DFT results

PdPtSe<sub>4</sub> [P2<sub>1</sub>/c]
functional: rev-vdW-DF2
remark: doubtful
lattice constant b: 7.784 Å

Pb<sub>3</sub>Se<sub>3</sub>SnTe [Pm]
functional: DFT-LDA
volume: 28.2 Å³ per atom

rutile titanium dioxide [P4<sub>2</sub>/mnm], biaxial ε<sub>∥</sub> = +2.4%, (110) plane
functional: PET-OMat-S (machine-learned potential)
volume: 11.1 Å³ per atom
expt.: unstrained TiO2 (P42/mnm): volume = 10.39 Å³/atom (diffraction)

Cu [Fm-3m]
functional: AM05
bulk modulus: 164 GPa
expt.: bulk modulus = 140 GPa (cold-drawn)